Simulation summary

ordered Ge0.2Si0.8C (P3m1), Al at the Si position (site 2 of 4), substitution level 1/16
functional: PET-MAD-S 1.6 (machine-learned potential)
ΔE_sub: 1.07 eV

silver indium telluride (AgInTe2) (R3m), (11-20) face, 4.7 Å thick film
functional: PBE
γ_surf: 0.14 J/m2

ordered W0.5Mo0.5S0.5Te1.5 (P3m1), neutral Te vacancy (site 1 of 3), biaxial ε_∥ = +2.4%, (0001) plane in the ordered lattice's basis, cell size 24 atoms, μ_i at pure-element values
functional: PBEsol
remark: doubtful: it includes the strain energy of another functional's geometry
formation energy: 2.69 eV

niobium molybdenum sulfide (NbMoS4) (Cm), sheet, 2 layers thick
functional: PBE+D3(BJ)
cleaving energy: 0.62 J/m2

LiIn intermetallic (Pm-3m)
functional: r²SCAN
average DOS within approximately ±0.2 eV of the Fermi level: 0.279 states/eV per atom
mean Fermi velocity ⟨v_F⟩: 12.84 10⁵ m/s

ordered ScAs0.5P0.5 (P4/mmm)
functional: PBEsol
atomic volume: 19.0 Å³/atom

tantalum niobium vanadium nitride (Ta2Nb3VN6) (P3)
functional: LDA
atomic volume: 10.7 Å³/atom

ordered MoS0.25Se1.75 (Cm), neutral Mo vacancy (site 4 of 4), 24-site supercell
functional: HSE03
remark: doubtful: the step to a band edge, which was taken from another method's bands, may not hold here
computed energy of the lowest unoccupied state relative to the highest occupied state: 0.000 eV

PtTe (R-3m), (10-11) surface, 6.8 Å film
functional: PBEsol
remark: doubtful
average DOS within approximately ±0.2 eV of the Fermi level: 0.466 states/eV per atom

bismuth tantalum sulfide (BiTaS4) (Cm), sheet, 2 layers thick
functional: PBE+D3(BJ)
remark: doubtful: the cells may differ in a second way, such as a distortion that only some of them made, so their differences needn't come from the stated change
average DOS within approximately ±0.2 eV of the Fermi level: 0.314 states/eV per atom

ordered Ta0.5Nb0.5N (Imm2), (100) face, 4.3 Å thick film
functional: PBEsol
γ_surf: 3.80 J/m2

SnGeSi4 (Imm2), (010) face, H-passivated thin film, t = 8.0 Å
functional: LDA
IP: 4.43 eV

Hf2Zr2CN3 (R3m), (11-20) face, 4.8 Å thick film
functional: PET-OMat-S (machine-learned potential)
γ_surf: 2.76 J/m2

rock-salt RbBr, neutral H interstitial defect, Br-rich case, periodic cell with 32 atoms
functional: PET-OMat-S (machine-learned potential)
formation energy: 2.15 eV

Ti3MoSe4Te4 (P3m1)
functional: rev-vdW-DF2
average DOS within approximately ±0.4 eV of the Fermi level: 0.559 states/eV per atom

zirconium tantalum carbide (ZrTaC2) (R-3m), (10-10) face, 3.7 Å thick film
functional: PBEsol
γ_surf: 3.13 J/m2

hafnium zirconium vanadium selenide (HfZr2VSe8) (C2/m)
functional: PBE+D3(BJ)
average DOS within approximately ±0.4 eV of the Fermi level: 0.394 states/eV per atom
near-E_F spin polarization: 61.72 %
maximum local spin moment: 1.223 μB

MgHf2O5 (Cmcm), (001) surface, 15.5 Å film
functional: PBEsol
γ_surf: 1.84 J/m2

WC-type NbN, (11-20) face, 8.8 Å thick film
functional: r2SCAN+rVV10
work function Φ: 4.25 eV
measured: NbN (phase not stated): work function = 3.92 eV

GeSb2Se2Te2 (R3m)
functional: rev-vdW-DF2
a-axis lattice constant: 4.155 Å
c-axis lattice parameter: 39.73 Å
density: 6.117 g/cc
⟨d_NN⟩: 2.888 Å
average interlayer distance d: 13.24 Å

Na3SbS4 (I-43m)
functional: PET-OMat-S (machine-learned potential)
enthalpy of formation: -0.77 eV atom⁻¹

ordered SnS0.5Se1.5 (Pm), sheet, 2 layers thick
functional: HSE06
computed E_gap: 1.35 eV

indium aluminum oxide (InAlO3) (R3c)
functional: optB88-vdW
computed minimum direct band gap: 2.550 eV

ordered W0.5Mo0.5S2 (Pmmn), sheet, 2 layers thick
functional: HSE06@PBE
conduction band minimum below the vacuum level: 3.77 eV

In3Ga4P5As2 (Cm)
functional: PBE
bulk modulus B: 64 GPa

beta-GaS
functional: r2SCAN+D3(BJ)
atomic volume: 21.6 Å³/atom
measured: volume = 21.57 Å³/atom (diffraction)

niobium molybdenum nitride (NbMoN2) (P-6m2), Sn at the Mo position, substitution level 1/9
functional: PBEsol
a-axis lattice constant: 2.952 Å
c-axis lattice parameter: 5.492 Å
mean dopant-site bond length (CN = 6): 2.351 Å
relative change in volume per atom: 2.243 %

Ga3AsPN (P21)
functional: PET-OMat-S (machine-learned potential)
enthalpy of formation: -0.32 eV atom⁻¹

strontium phosphide (Sr3P4) (Fdd2), (010) face, 12.9 Å thick film
functional: PBEsol
γ_surf: 0.60 J/m2

GeC5 (P3m1), (11-20) surface, 6.9 Å film
functional: rev-vdW-DF2
work function Φ: 5.22 eV

CuAl2-type CrSb2, (101) face, 8.6 Å thick film
functional: PBE
γ_surf: 0.60 J/m2

CdGeN2 (P3m1), (11-20) face, 6.6 Å thick film
functional: PBEsol
IP: 5.19 eV